Simulation summary

Calculations on ReIr<sub>3</sub>Pt<sub>2</sub> (P2/m, No. 10) with r2SCAN yield a density of 21.86 g/cm³, an energy above competing phases of 62 meV/atom, a cohesive energy of 6.78 eV/atom and a states at Fermi level of 0.92 per eV per atom.
With r2SCAN, we obtain for moganite (silicon(IV) oxide) (C2/c, No. 15) a volume of 12.7 Å³ per atom. When it is measured, the volume is 12.67 Å³/atom (298 K, diffraction).
Calculations on SrPd5P3 (Cmcm) with r2SCAN yield a volume of 17.0 Å³ per atom.
Calculations on ZrNTe (P4/nmm, No. 129) with r2SCAN yield a density of 5.64 g/cm³, an energy above competing phases of 163 meV/atom, a cohesive energy of 5.46 eV/atom and a states at Fermi level of 0.24 per eV per atom.
With r2SCAN+rVV10, we obtain for Al4Ge9SiO26 (P-1) a formation energy of -2.32 eV per atom.
Calculations on CaSi<sub>4</sub>O<sub>9</sub> (P2<sub>1</sub>/c, No. 14) with r2SCAN yield a net magnetic moment of 0.00 μB per atom.
With r2SCAN, we obtain for Nb5MoC6 (Cmcm) a formation energy of -0.52 eV per atom.
Calculations on In<sub>5</sub>Bi<sub>3</sub>O (I4/mcm, No. 140) with r2SCAN+rVV10 yield a volume of 26.2 Å³ per atom.
With r2SCAN, we obtain for W<sub>6</sub>Re<sub>2</sub>PtC<sub>7</sub> (P-3m1, No. 164) a volume of 10.9 Å³ per atom.
Calculations on BiO(NO<sub>3</sub>) (bismuthyl nitrate) (P2<sub>1</sub>/m, No. 11) with optB86b-vdW yield a density of 5.01 g/cm³ and an energy above competing phases of 48 meV/atom. In experiments on BiO(NO3) (phase not stated), the density is 4.93 g/cm³ (298 K).
With DD-RSH-CAM with spin-orbit coupling, we obtain for NaMgAl₁₃Te₂₀ (P1) a computed band gap of 2.37 eV.
Calculations on Mn<sub>2</sub>ScSbO<sub>6</sub> (C2/c, No. 15) with r2SCAN+U yield a shear modulus of 55 GPa and a Young's modulus of 146 GPa.